Calculated properties

tetragonal MnFe<sub>2</sub>Pt (I4/mmm) by DFT (LDA) (remark: not the ground state) => net spin moment 2.01 μB per atom
hexagonal Pd<sub>3</sub>Zn (P-6m2) by rSCAN => average DOS within approximately ±0.2 eV of the Fermi level 0.820 states/eV per atom, ⟨v<sub>F</sub>⟩ 3.900 10⁵ m/s
Ta4Nb (R-3m) by DFT-PBEsol => cell volume per atom 17.6 A^3/atom
tetragonal VGeSb (I4mm), in the VGeAs lattice by DFT (LDA) => average DOS within approximately ±0.2 eV of the Fermi level 0.415 states/eV per atom, ⟨v<sub>F</sub>⟩ 3.486 10⁵ m/s
tetragonal Na<sub>2</sub>BaSiS<sub>4</sub> (I-42m) by DFT-PBEsol => Debye characteristic temperature from elastic data 215.5 K
monoclinic Ca<sub>2</sub>Sc<sub>3</sub>GaTe<sub>8</sub> (Pm) by PET-OMat-S (machine-learned potential) => lowest Γ-point phonon frequency excluding acoustic modes (imaginary reported as negative) 10.59 cm^-1
trigonal ScNi<sub>2</sub>P<sub>2</sub> (P-3m1) by PET-OMat-S (machine-learned potential) => lowest Γ-point phonon frequency excluding acoustic modes (imaginary reported as negative) 127.2 cm^-1
cubic ordered Hf<sub>0.75</sub>Ti<sub>0.25</sub>O<sub>2</sub> (P-43m) by DFT-r2SCAN => cell parameter a 5.029 Å, calculated density 9.286 g/cm^3, average distance from each atom to its closest neighbor 1.992 Å
MgZrAuPd (F-43m) by DFT-PBEsol => cell volume per atom 17.7 A^3/atom
trigonal Co<sub>2</sub>AlSi<sub>2</sub> (P-3m1) by DFT-r2SCAN => cell parameter a 3.893 Å, lattice parameter c 4.583 Å, calculated density 5.548 g/cm^3, average distance from each atom to its closest neighbor 2.271 Å
monoclinic Cu<sub>2</sub>In<sub>2</sub>S<sub>3</sub>Te (C2) by PET-MAD-S 1.6+D3(BJ) (machine-learned potential) => cell volume per atom 22.8 A^3/atom
AuBiO2 (C2/m) by DFT-PBEsol => computed lowest direct bandgap 1.380 eV
rhombohedral Sr<sub>2</sub>BiNbO<sub>6</sub> (R-3) by DFT-PBEsol => cell volume per atom 14.6 A^3/atom
rhombohedral InGa<sub>4</sub>As<sub>2</sub>P<sub>3</sub> (R3m), in the InAl<sub>4</sub>As<sub>2</sub>P<sub>3</sub> lattice by DFT-HSE06 => computed bandgap energy 1.50 eV
monoclinic HSbS<sub>2</sub> (C2/m) by MACE-MPA-0+D3(BJ) (machine-learned potential) => ΔE<sub>f</sub> -0.30 eV/atom
tetragonal CdAu<sub>5</sub>Al (P4/mmm) by PET-OMat-S (machine-learned potential) => ΔE<sub>f</sub> -0.24 eV/atom
Sr3Zn (P4/mmm) by vdW-DF2 => average DOS within approximately ±0.2 eV of the Fermi level 0.768 states/eV per atom, ⟨v<sub>F</sub>⟩ 3.763 10⁵ m/s, ħω_p (directional average) 3.152 eV, bare in-plane plasma frequency ω<sub>p</sub>,ab 3.097 eV, intraband plasma frequency ω<sub>p</sub> (E ∥ c) 3.259 eV, bulk resistivity × MFP, directional mean 26.53 10⁻¹⁶ Ω m²
hexagonal WTiC<sub>2</sub> (P-6) by HSE03 => average DOS within approximately ±0.4 eV of the Fermi level 0.421 states/eV per atom
tetragonal Hg<sub>2</sub>GeSiAs<sub>4</sub> (I-4), +2% strain along [001], no Poisson relaxation by DFT-r2SCAN => computed bandgap energy 0.00 eV
tetragonal SrCdO2 (P4/mmm) by SCAN => cell volume per atom 15.6 A^3/atom
triclinic PbHg<sub>2</sub>MgTeS<sub>3</sub> (P1) by DFT-PBEsol => bulk modulus B 29 GPa
monoclinic InAlGaP<sub>3</sub> (Cc) by DFT-PBEsol (remark: doubtful) => electron effective mass 0.35 m_e
trigonal BaMgS<sub>2</sub>O<sub>8</sub> (P-3m1) by DFT-PBEsol => electron effective mass 0.53 m_e
rhombohedral Li<sub>4</sub>BaBi<sub>2</sub> (R-3m) by DFT-PBEsol (remark: without LO-TO splitting) => highest optical phonon frequency at Γ 357 cm^-1
tetragonal KO<sub>8</sub> (I4mm) by DFT-r2SCAN => average DOS within approximately ±0.2 eV of the Fermi level 0.398 states/eV per atom
hexagonal Zr<sub>2</sub>N<sub>2</sub>Te (P6<sub>3</sub>/mmc), -2% (0001) biaxial strain by r2SCAN+rVV10 => average DOS within approximately ±0.2 eV of the Fermi level 0.102 states/eV per atom, strain energy per atom 13.30 meV atom⁻¹, mean in-plane stress (negative in compression) -6.621 GPa
tetragonal Ta<sub>3</sub>Cu<sub>2</sub> (I4/mmm) by DFT-PBEsol (remark: doubtful) => intraband plasma frequency ω<sub>p</sub> (E ∥ c) 3.338 eV
ZnHgSn2O6 (R3) by QSGW => computed bandgap energy 2.92 eV
AgTlSe2O8 (C2/m) by DFT-r2SCAN => average nearest-neighbor distance at the 6-coordinate Tl site 2.259 Å
tetragonal CdO (P4<sub>2</sub>/mnm) by DFT-r2SCAN (remark: without LO-TO splitting) => highest optical phonon frequency at Γ 500 cm^-1 [experiment: CdO (rocksalt, Fm-3m): highest zone-centre phonon 262 cm⁻¹ (infrared measurements)]
orthorhombic ZrPtAg<sub>2</sub> (Cmcm) by SOGGA => average DOS within approximately ±0.2 eV of the Fermi level 0.556 states/eV per atom
orthorhombic NbRuO<sub>4</sub> (Cmmm) by DFT-PBEsol => ΔE<sub>f</sub> -1.87 eV/atom